## CdMg<sub>2</sub>ZnO<sub>4</sub> [Pm], +1.12% shear, axes [010] and [001]
PBEsol results
harmonic average of the effective mass of holes over crystal directions: 1.025 m0
strain energy E<sub>s</sub>: 0.168 meV atom⁻¹
shear stress: 0.374 GPa

## Hf3Zr2S3Se7 [P3m1], +0.75% biaxial strain in the (0001) plane
MACE-MPA-0+D3(BJ) (machine-learned potential) results
strain energy E<sub>s</sub>: 1.119 meV atom⁻¹
average in-plane stress (σ<sub>xx</sub> + σ<sub>yy</sub>)/2 (tensile > 0): 0.994 GPa

## ScInGa2O6 [R3], -3.6% uniaxial strain along [1-100]
PBEsol results
atomic volume: 11 A^3/atom

## In2AlGaSe6 [Cm]
PBE results
crystal density: 5.235 g/cm3
average nearest-neighbor distance ⟨d<sub>NN</sub>⟩: 2.558 Å
lattice parameter a: 16.92 Å
lattice constant b: 3.980 Å
unit-cell parameter c: 7.677 Å
interaxial angle β in the conventional cell: 100.9 °

## spinel ZnIn<sub>2</sub>O<sub>4</sub> [Fd-3m]
SevenNet-l3i5 (machine-learned potential) results
ΔE<sub>f</sub>: -1.5 eV/atom

## Ta<sub>2</sub>Ga<sub>3</sub> [P4/m]
PBEsol results
bulk modulus B<sub>0</sub>: 160 GPa

## K<sub>2</sub>SnTe<sub>3</sub> [Cmce], under biaxial strain of -0.75% in the (010) plane
PBE results
calculated lowest direct bandgap: 1.008 eV

## WZ InP
WC results
VRH shear modulus G: 31.47 GPa
Young's modulus (Voigt–Reuss–Hill average): 81.32 GPa
elastic stiffness constant C<sub>11</sub>: 110.7 GPa
elastic stiffness constant C<sub>12</sub>: 47.58 GPa
elastic stiffness constant C<sub>13</sub>: 35.63 GPa
experiment: InP (F-43m): shear modulus = 33 GPa, Young's modulus = 95 GPa (polycrystal)

## L12 Pt<sub>3</sub>In [Pm-3m], under biaxial strain of -0.8% in the (111) plane
r2SCAN results
remark: doubtful: it includes the strain energy of another functional's geometry
strain energy E<sub>s</sub>: 6.433 meV atom⁻¹

## ordered Cu<sub>3</sub>Sn<sub>0.5</sub>Ge<sub>0.5</sub> [Pmm2]
PBE results
lattice parameter a: 4.284 Å
lattice constant b: 5.538 Å
unit-cell parameter c: 4.670 Å
crystal density: 8.584 g/cm3
average nearest-neighbor distance ⟨d<sub>NN</sub>⟩: 2.630 Å
minimum first-shell distance around Ge: 2.632 Å

## AgCuAl [P3m1]
PBEsol results
elastic stiffness constant C<sub>13</sub>: 79.43 GPa
elastic stiffness constant C<sub>33</sub>: 218.7 GPa
elastic stiffness constant C<sub>44</sub>: 36.52 GPa
Poisson's ratio (Hill): 0.353
longitudinal sound velocity v<sub>l</sub> (polycrystalline): 4.789 km/s
S-wave velocity of the polycrystalline material: 2.283 km/s

## D022 VAl<sub>3</sub> [I4/mmm]
PBEsol results
N(E) within ~0.2 eV of E<sub>F</sub>: 0.211 states/eV per atom
average Fermi velocity: 2.153 10⁵ m/s

## 2H-LiNbS<sub>2</sub>
PET-MAD-S 1.6 (machine-learned potential) results
atomic volume: 16 A^3/atom
experiment: volume = 15.49 Å³/atom (diffraction)

## ordered PdGe<sub>0.5</sub>Si<sub>0.5</sub> [Pmc2<sub>1</sub>]
PBEsol results
N(E) within ~0.2 eV of E<sub>F</sub>: 0.277 states/eV per atom

## BiInSb<sub>2</sub>Te<sub>6</sub>, ultrathin sheet
PBE+D3(BJ) results
calculated E<sub>gap</sub>: 0.4 eV

## alpha-Rh<sub>2</sub>O<sub>3</sub>, under biaxial strain of +1.6% in the (0001) plane
SevenNet-0+D3(BJ) (machine-learned potential) results
remark: without LO-TO splitting
ω<sub>max</sub>(Γ): 504 1/cm